Task: estimate the DFT-r2SCAN result for the (11-20) facet of AlAsInSb (P3m1) (8.6 Å slab).
Answer: conduction band minimum below the vacuum level 3.81 eV

Task: estimate the DFT-PBE result for TaW2MoN4 (P3m1).
Answer: bulk modulus B 354 GPa

Task: estimate the DFT-r2SCAN result for manganese (Fm-3m).
Answer: density of states within about 0.4 eV of the Fermi energy 1.322 states/eV per atom

Task: estimate the PBE+D3 result for the (11-20) facet of lithium antimonide (P63/mmc) (9.1 Å slab) (remark: doubtful: it includes the strain energy of another functional's geometry).
Answer: surface energy 0.75 J m-2

Q: What does DFT-PBEsol give for a neutral vacant P site (site 5 of 6) in B2Ga3InP6 (P3m1) (simulation box of 36 atoms)?
A: The average nearest-neighbor outward relaxation at the defect site is 0.315 Å and the maximum host-atom displacement is 0.607 Å.

Q: What does DFT (LDA) give for the (11-20) facet of CHfMoN (P3m1) (4.5 Å slab) (remark: doubtful: it includes the strain energy of another functional's geometry)?
A: The surface energy is 3.25 J m-2.

Task: estimate the DFT-PBEsol result for fergusonite yttrium tantalate (C2/c).
Answer: enthalpy of formation -3.34 eV atom⁻¹
Experimentally, YTaO4 (C2/c) has a formation enthalpy of -2067 kJ/mol (powder, 298 K, oxide melt solution calorimetry).

Task: estimate the PBE+D3(BJ) result for a 2D sheet of MoS3SeW (Pm) (3 ML).
Answer: direction-averaged hole mass mh (harmonic mean) 0.995 m0

Q: What does DFT-PBEsol give for CeOPRu (P4/nmm)?
A: The net magnetic moment μ is 0.14 μ_B/atom.
Measurements on it find a net moment of 0.107 μB/atom (the saturation moment along c, smaller than in the basal plane, at 2 K, by magnetisation measurements, on a single crystal).

Task: estimate the PBEsol+D3(BJ) result for ordered In0.5Al0.5Sb (Cm).
Answer: computed band gap Eg 0.58 eV

Task: estimate the WC result for the (0001) facet of Cd3Sc (P63/mmc) (7.2 Å slab) (remark: doubtful).
Answer: density of states within about 0.2 eV of the Fermi energy 0.509 states/eV per atom

Q: What does DFT-PBE give for a thin (110)-oriented layer of cadmium selenide (thickness ~9 Å, S replacing the outermost Se atoms)?
A: The ionization energy is 5.85 eV.

Q: What does DFT-r2SCAN give for the (110) facet of neodymium hexaboride (Pm-3m) (5.8 Å slab)?
A: The work function is 5.09 eV.
In the lab, the (110) surface of NdB6 (Pm-3m) shows a work function of 3.16 eV (single crystal, (110) face, 295 K, photoemission).

Task: estimate the rVV10 result for a 2D sheet of CoI2Pd5 (I4/mmm) (number of layers: 1).
Answer: cleavage energy Ecl 0.53 J m-2

Q: What does DFT-PBE give for the (11-20) facet of WC-type niobium nitride (7.3 Å slab)?
A: The density of states within about 0.2 eV of the Fermi energy is 0.547 states/eV per atom.

Task: estimate the PBE+D3(BJ) result for the (11-20) facet of ordered InP0.5As0.5 (R3m) (8.6 Å slab).
Answer: conduction band minimum below the vacuum level 4.08 eV